{"compound": "Sn2GeSeTe2", "space_group": "P3m1", "system": "tin-site gallium (6-fold site), site fraction 1/8", "method": "DFT (PBE)", "lattice parameter along the a axis [Å]": 4.275, "c [Å]": 11.06, "average distance from the impurity site to the 6 nearest atoms [Å]": 3.134, "volume change per atom [%]": -2.141}
{"compound": "SnSSe", "space_group": "P63mc", "system": "selenium-site antimony, +1.6% biaxial strain in the (0001) plane (indexed on the ordered cell), 12.5% Sb doping", "method": "PBE+D3(BJ)", "lattice parameter along the a axis [Å]": 3.814, "c [Å]": 11.43, "average distance from the impurity site to the 3 nearest atoms [Å]": 2.690, "volume change per atom [%]": -1.489}
{"compound": "CuInTe2", "space_group": "I-42d", "method": "DFT (PBEsol)", "lattice parameter along the a axis [Å]": 6.171, "c [Å]": 12.37, "ρ_calc [g/cm^3]": 6.114, "⟨dNN⟩ [Å]": 2.616, "smallest interatomic separation [Å]": 2.552, "experimental value": "a = 6.205, c = 12.363 Å (chalcopyrite), density = 6.1 g/cm³ (chalcopyrite)"}
{"compound": "δ-MoN", "space_group": "P63mc", "method": "DFT (PBEsol)", "lattice parameter along the a axis [Å]": 5.684, "c [Å]": 5.620, "experimental value": "a = 5.725, c = 5.608 Å (hexagonal, superstructure cell with doubled axes)"}
{"compound": "Na3BP2", "space_group": "P21/c", "system": "Ge substituting for P (site 2 of 2), 1 in 8", "method": "DFT (PBE)", "lattice parameter along the a axis [Å]": 7.067, "unit-cell edge length b [Å]": 9.498, "c [Å]": 8.958, "mean nearest-neighbor distance dNN of the dopant site [Å]": 1.952, "volume change per atom [%]": 1.558}
{"compound": "ordered Cd0.5Zn0.5As2", "space_group": "F222", "method": "DFT (r2SCAN)", "lattice parameter along the a axis [Å]": 4.550, "unit-cell edge length b [Å]": 10.84, "c [Å]": 11.38}
{"compound": "monoclinic WO3", "space_group": "P21/c", "system": "V substituting for W (site 1 of 2), 1 in 8", "method": "DFT (PBEsol)", "remark": "doubtful: the cells may differ in a second way, such as a distortion that only some of them made, so their differences needn't come from the stated change", "lattice parameter along the a axis [Å]": 7.648, "unit-cell edge length b [Å]": 7.453, "c [Å]": 7.652, "average distance from the impurity site to the 6 nearest atoms [Å]": 1.900, "volume change per atom [%]": -0.576}
{"compound": "InGaAl2O6", "space_group": "Cm", "method": "DFT (PBEsol)", "lattice parameter along the a axis [Å]": 12.32, "unit-cell edge length b [Å]": 3.069, "c [Å]": 5.894}
{"compound": "scheelite-type PbWO4", "method": "DFT (PBE)", "lattice parameter along the a axis [Å]": 5.538, "c [Å]": 12.27, "ρ_calc [g/cm^3]": 8.031, "⟨dNN⟩ [Å]": 1.942, "mean bond length at the W site for 4-fold coordination [Å]": 1.800, "experimental value": "a = 5.46, c = 12.05 Å (stolzite), density = 8.3 g/cm³ (scheelite, single crystal)"}
{"compound": "RuFe2Ni", "space_group": "P4/mmm", "method": "DFT (PBE)", "lattice parameter along the a axis [Å]": 2.974, "c [Å]": 5.623, "ρ_calc [g/cm^3]": 9.065, "⟨dNN⟩ [Å]": 2.513, "smallest interatomic separation [Å]": 2.496}
{"compound": "SnSb", "space_group": "P63/mmc", "method": "DFT (PBE)", "lattice parameter along the a axis [Å]": 4.273, "c [Å]": 7.589, "ρ_calc [g/cm^3]": 6.656, "⟨dNN⟩ [Å]": 3.112, "mean bond length at the Sn site for 6-fold coordination [Å]": 3.112, "experimental value": "SnSb (phase not stated): density = 6.94 g/cm³"}
{"compound": "BiSbSeTe2", "space_group": "R3m", "method": "PBE+D3(BJ)", "lattice parameter along the a axis [Å]": 4.244, "c [Å]": 29.53, "ρ_calc [g/cm^3]": 7.191, "⟨dNN⟩ [Å]": 3.017, "avg. interlayer spacing [Å]": 9.842}
{"compound": "Sb2SeTe2", "space_group": "R3m", "method": "PBE+D3(BJ)", "lattice parameter along the a axis [Å]": 4.193, "c [Å]": 29.09, "ρ_calc [g/cm^3]": 6.496, "⟨dNN⟩ [Å]": 2.954, "avg. interlayer spacing [Å]": 9.698}
{"compound": "Ga4SeS3", "space_group": "P3m1", "system": "Si substituting for Ga (site 3 of 4), 1 in 16", "method": "PBE+D3(BJ)", "lattice parameter along the a axis [Å]": 3.655, "c [Å]": 15.54, "average distance from the impurity site to the 4 nearest atoms [Å]": 2.270, "volume change per atom [%]": -0.678}
{"compound": "In3Se2S", "space_group": "Cm", "method": "PBE+D3(BJ)", "lattice parameter along the a axis [Å]": 20.62, "unit-cell edge length b [Å]": 3.975, "c [Å]": 8.520, "ρ_calc [g/cm^3]": 5.278, "⟨dNN⟩ [Å]": 2.594, "cell angle beta (conventional cell) [degrees]": 105.6}
{"compound": "pyrargyrite (Ag3SbS3)", "method": "DFT (PBEsol)", "lattice parameter along the a axis [Å]": 10.64, "c [Å]": 9.115, "experimental value": "a = 11.052, c = 8.718 Å (299 K, powder XRD)"}
{"compound": "B1 BaO", "system": "barium-site calcium, site fraction 1/16", "method": "DFT (PBE)", "lattice parameter along the a axis [Å]": 5.532, "average distance from the impurity site to the 6 nearest atoms [Å]": 2.608, "volume change per atom [%]": -2.150}
{"compound": "WTi4C5", "space_group": "R-3m", "system": "titanium-site silver (site 2 of 2), Ag doping level: 25%", "method": "DFT (PBEsol)", "lattice parameter along the a axis [Å]": 3.094, "average distance from the impurity site to the 6 nearest atoms [Å]": 2.268, "volume change per atom [%]": 3.305}
{"compound": "BiSbS3", "system": "Sn substituting for Bi in a sheet, 1 in 4", "method": "DFT (r2SCAN)", "lattice parameter along the a axis [Å]": 3.928, "unit-cell edge length b [Å]": 7.063, "vertical distance between the top and bottom atoms [Å]": 6.537, "average distance from the impurity site to the 6 nearest atoms [Å]": 2.764, "ΔA_atom/A_atom [%]": -2.050}
{"compound": "Ti2Co4AgAl", "space_group": "Cmmm", "method": "DFT (PBEsol)", "lattice parameter along the a axis [Å]": 6.058, "unit-cell edge length b [Å]": 11.26, "c [Å]": 2.895, "ρ_calc [g/cm^3]": 7.841, "⟨dNN⟩ [Å]": 2.479, "smallest interatomic separation [Å]": 2.452}
{"compound": "Ga3AlN2P2", "space_group": "P3m1", "system": "aluminum-site magnesium, site fraction 1/4", "method": "DFT (PBEsol)", "lattice parameter along the a axis [Å]": 3.479, "c [Å]": 11.61, "average distance from the impurity site to the 4 nearest atoms [Å]": 2.167, "volume change per atom [%]": 0.229}
{"compound": "zinc blende InSb", "method": "DFT (PBE)", "lattice parameter along the a axis [Å]": 6.635, "experimental value": "a = 6.48 Å (cubic)"}
{"compound": "BiSbTe3", "space_group": "R3m", "method": "PBE+D3(BJ)", "lattice parameter along the a axis [Å]": 4.330, "c [Å]": 30.04, "ρ_calc [g/cm^3]": 7.287, "⟨dNN⟩ [Å]": 3.064, "avg. interlayer spacing [Å]": 10.01}
{"compound": "Sb2STe2", "system": "two-dimensional crystal", "method": "DFT (PBEsol)", "lattice parameter along the a axis [Å]": 4.115, "vertical distance between the top and bottom atoms [Å]": 7.093}
{"compound": "W3MoS4Te4", "space_group": "Pm", "system": "sulfur-site phosphorus (site 2 of 4), site fraction 1/8", "method": "r2SCAN+D3(BJ)", "lattice parameter along the a axis [Å]": 6.119, "unit-cell edge length b [Å]": 3.309, "c [Å]": 13.12, "average distance from the impurity site to the 3 nearest atoms [Å]": 2.410, "volume change per atom [%]": -1.448}
{"compound": "ordered Ge0.5Si0.5C", "space_group": "R3m", "method": "DFT (PBEsol)", "lattice parameter along the a axis [Å]": 3.155, "c [Å]": 15.46, "ρ_calc [g/cm^3]": 4.662, "⟨dNN⟩ [Å]": 1.905, "mean bond length at the Ge site for 4-fold coordination [Å]": 1.958}
{"compound": "FeB-type HfSi", "method": "DFT (PBEsol)", "lattice parameter along the a axis [Å]": 6.842, "unit-cell edge length b [Å]": 3.765, "c [Å]": 5.210, "experimental value": "a = 6.889, b = 3.772, c = 5.223 Å (diffraction, on the paper's own axes)"}
{"compound": "BaSrTi2O6", "space_group": "Cm", "method": "DFT (PBEsol)", "lattice parameter along the a axis [Å]": 5.578, "unit-cell edge length b [Å]": 5.569, "c [Å]": 7.874}
{"compound": "D019 YAl3", "space_group": "P63/mmc", "method": "DFT (PBEsol)", "lattice parameter along the a axis [Å]": 6.230, "c [Å]": 4.565, "experimental value": "a = 6.276, c = 4.582 Å (Ni3Sn type, single crystal, X-ray diffraction)"}
{"compound": "RbLaS2", "space_group": "R-3m", "system": "sulfur-site arsenic, site fraction 1/14", "method": "DFT (r2SCAN)", "lattice parameter along the a axis [Å]": 4.345, "c [Å]": 22.94, "average distance from the impurity site to the 3 nearest atoms [Å]": 3.057, "volume change per atom [%]": 1.173}
{"compound": "ScIn2Al2N5", "space_group": "R3m", "system": "Cd substituting for Al (site 1 of 2), 25% Cd", "method": "DFT (PBEsol)", "lattice parameter along the a axis [Å]": 3.361, "c [Å]": 42.12, "average distance from the impurity site to the 4 nearest atoms [Å]": 2.191, "volume change per atom [%]": 4.189}
{"compound": "Zr4Al2CN", "space_group": "P-3m1", "system": "carbon-site oxygen, site fraction 1/4", "method": "DFT (PBEsol)", "lattice parameter along the a axis [Å]": 3.250, "c [Å]": 14.31, "average distance from the impurity site to the 6 nearest atoms [Å]": 2.278, "volume change per atom [%]": -1.149}